## Ta2O5 (space group Pmmn), Cr substituting for Ta, 25% Cr
r²SCAN+rVV10 results
remark: doubtful: differences from other cells or methods may come from unequal k-meshes, smearings or other settings
maximum atom-resolved spin moment: 0.892 μ_B

## LuVO3 (space group Pnma), (100) surface plane, 5.5 Å thick film
HSE06 results
remark: doubtful: the result may have an error that comes from the set-up or the analysis
maximum atom-resolved spin moment: 1.556 μ_B

## TlMo2O2Cl7 (space group Pmmn)
LDA results
maximum atom-resolved spin moment: 0.749 μ_B

## ZnIn11As10Sb2 (space group Fmm2)
HSE06 results
remark: doubtful
maximum atom-resolved spin moment: 0.000 μ_B

## NaTmS2 (space group R-3m), (11-20) surface plane, 3.9 Å thick film
r²SCAN results
maximum atom-resolved spin moment: 1.885 μ_B

## HgIn2Se2Te2 (space group C2), lead-for-indium substitution (site 1 of 2), 1 of 10 replaced
HSE06 results
maximum atom-resolved spin moment: 0.155 μ_B

## Na2Cu3Ge4O12 (space group P-1)
HSE03 results
remark: not the ground state
maximum atom-resolved spin moment: 0.734 μ_B

## LaCrS3 (space group Pnma), (010) surface plane, 3.8 Å thick film
GGA-PBEsol results
maximum atom-resolved spin moment: 1.626 μ_B

## VNbO4 (space group C2/m)
HSE06 results
maximum atom-resolved spin moment: 1.610 μ_B

## FrNiBr3 (space group P6_3/mmc)
r²SCAN+rVV10 results
maximum atom-resolved spin moment: 1.551 μ_B

## V2CdCl6 (space group C2/m)
r²SCAN results
remark: not the ground state
maximum atom-resolved spin moment: 2.622 μ_B

## GdTe3 (gadolinium tritelluride) (space group Cmcm), two-dimensional (2D) nanosheet, 2 layers thick
r²SCAN+D3(BJ) results
maximum atom-resolved spin moment: 6.791 μ_B

## rutile molybdenum(IV) oxide (space group P4_2/mnm), (101) surface plane, 5.2 Å thick film
r²SCAN results
remark: doubtful
maximum atom-resolved spin moment: 0.000 μ_B

## tetragonal tungstia (space group P4/ncc), nickel-for-tungsten substitution, 12.5% Ni-doped
PBEsol+U results
remark: doubtful: the cells may differ in a second way, such as a distortion that only some of them made, so their differences needn't come from the stated change
maximum atom-resolved spin moment: 0.143 μ_B

## InSnCrF6 (space group P3)
HSEsol results
maximum atom-resolved spin moment: 2.871 μ_B

## kieserite-type H2MnSeO5
PBEsol+U results
remark: not the ground state
maximum atom-resolved spin moment: 4.187 μ_B

## K2CuVSe4 (space group Fddd), (100) surface plane, 6.9 Å thick film
r²SCAN results
remark: doubtful: the run may have ended in a false, metastable or unconverged electronic or spin state
maximum atom-resolved spin moment: 2.123 μ_B

## PrAlH6 (space group R-3m), (11-20) surface plane, 9.4 Å thick film
GGA-PBEsol results
maximum atom-resolved spin moment: 1.855 μ_B

## Ba2UCuO6 (space group I4/m), (100) surface plane, 8.5 Å thick film
GGA-PBEsol results
remark: doubtful: the result may have an error that comes from the set-up or the analysis
maximum atom-resolved spin moment: 0.501 μ_B

## ZnReF6 (space group R-3)
HSE06 results
maximum atom-resolved spin moment: 1.816 μ_B

## Sr3V2O8 (strontium orthovanadate) (space group R-3m), tin-for-vanadium substitution, 12.5% Sn-doped
sX-LDA results
remark: doubtful: the cell's symmetry or starting geometry may have kept it from a lower structure
maximum atom-resolved spin moment: 0.802 μ_B

## CaIrO3-type NaCoF3, (110) surface plane, 5.7 Å thick film
GGA-PBEsol results
maximum atom-resolved spin moment: 2.536 μ_B
density of states within about 0.2 eV of the Fermi energy: 0.886 states/eV per atom
electron spin polarization in an energy window around EF: -100 %

## Sr3CoPtO6 (space group R-3c), Fe substituting for Co, 1 in 4
GGA-PBEsol results
remark: doubtful: the run may have ended in a false, metastable or unconverged electronic or spin state
maximum atom-resolved spin moment: 3.658 μ_B

## K2AgVCl6 (space group P-3m1), (10-10) surface plane, 11.9 Å thick film
r²SCAN results
maximum atom-resolved spin moment: 1.833 μ_B

## RbCo3O6, film with its surfaces parallel to the (010) planes, ~13 Å thick, indexed on the ordered crystal's axes, outermost Co replaced by Ir
LDA results
maximum atom-resolved spin moment: 0.610 μ_B

## CuGeO3 (copper metagermanate) (space group C2/m), two-dimensional (2D) nanosheet, number of layers: 1
rVV10 results
remark: not the ground state
maximum atom-resolved spin moment: 0.618 μ_B

## NiC2N2S2 (space group C2/m)
r²SCAN results
maximum atom-resolved spin moment: 1.490 μ_B
observed: ordered moment = 1.75 μB (for Ni, at 1.5 K, by neutron diffraction, on a powder)

## CrAlSe3 (space group Cmc2_1)
HSE06 results
maximum atom-resolved spin moment: 3.177 μ_B

## Li2CrO2F (space group P-3m1)
WC results
remark: not the ground state
maximum atom-resolved spin moment: 2.385 μ_B

## double perovskite strontium aluminum niobate, zinc-for-aluminum substitution, 1 of 4 replaced
GGA-PBEsol results
maximum atom-resolved spin moment: 0.170 μ_B

## BaFe2F8 (space group C2)
r²SCAN+rVV10 results
maximum atom-resolved spin moment: 4.105 μ_B

## PbGe2Br6, neutral vacant bromine site (next to 2 Ge and 1 Pb) in a sheet, 27-atom supercell
r²SCAN results
maximum atom-resolved spin moment: 0.280 μ_B